Simulation summary

Zn₄O₃S (I4̄2m) was studied in evGW0, where its calculated E_gap equals 2.89 eV. CrCl₂F (C2/m) was studied in r2SCAN+rVV10, where its calculated E_gap equals 2.24 eV. When Al2O3 (phase not stated) is measured, the band gap is 9.2 eV. CaIrO3-type aluminium oxide (Cmcm) was studied in DD-r2SCANH, where its calculated E_gap equals 8.39 eV. NaFeAlH₆ (sodium iron aluminum hydride) (F4̄3m) was studied in HSE06, where its calculated E_gap equals 3.89 eV. Within r2SCAN+rVV10, NaAgCdS₂ (sodium silver cadmium sulfide) (P2/m) is found to have a calculated E_gap of 1.08 eV. Na2Mn2S3 (C2/c) was studied in r2SCAN, where its calculated E_gap equals 2.48 eV. Within r2SCAN, MgMoN₂ (magnesium molybdenum nitride) (R3̄m) is found to have a calculated E_gap of 0.00 eV. K₄Pb₃O₈ (potassium lead oxide) (R3̄m) was studied in HSE06, where its calculated E_gap equals 1.93 eV. Within HSE06+D3, barium cobalt orthosilicate (P6₃) is found to have a calculated E_gap of 4.53 eV. NaAsTe₂ (C2/c) was studied in r2SCAN+rVV10, where its calculated E_gap equals 0.72 eV. KLiF₂ (potassium lithium fluoride) (P4/nmm) was studied in HSE06, where its calculated E_gap equals 8.90 eV. Fe₄Ti₂O₉ (iron titanium oxide) (P1) was studied in HSE06, where its calculated E_gap equals 1.10 eV. Within HSE06, CsSc₅Se₈ (cesium scandium selenide) (C2/m) is found to have a calculated E_gap of 1.95 eV. ZrGe₂O₆ (P3̄1m) was studied in G0W0 with spin-orbit coupling, where its calculated E_gap equals 5.87 eV. Within HSE06, barium digermanate (Cmce) is found to have a calculated E_gap of 3.98 eV. Within r2SCAN, Ca₂NiSi (calcium nickel silicide) (R3m) is found to have a calculated E_gap of 0.00 eV. half-Heusler TiPdGe was studied in HSE06, where its calculated E_gap equals 0.99 eV. RuPSe (P2₁/c) was studied in r2SCAN, where its calculated E_gap equals 0.34 eV. Ca₂BiO₂(AsO₄) (Cmc2₁) was studied in HSE06, where its calculated E_gap equals 4.53 eV. GaZr₃N₂ (gallium zirconium nitride) (P6₃/mmc) was studied in r2SCAN, where its calculated E_gap equals 0.00 eV. As measured, Ag3PS4 (Pmn21) has an optical gap of 2.43 eV (at room temperature, by diffuse reflectance). Within DD-RSH-CAM with spin-orbit coupling, silver tetrathiophosphate (Pmn2₁) is found to have a calculated E_gap of 2.67 eV. Measurements on AsP (alloy, Cmce) find a band gap of 0.23 eV (FTIR absorption). Within r2SCAN+rVV10, AsP (R3m) is found to have a calculated E_gap of 1.10 eV. CaMnSe₂ (calcium manganese selenide) (R3̄m) was studied in HSE06, where its calculated E_gap equals 2.68 eV. TiSnO₄ (titanium tin oxide) (P4̄2₁m) was studied in HSE06, where its calculated E_gap equals 3.49 eV.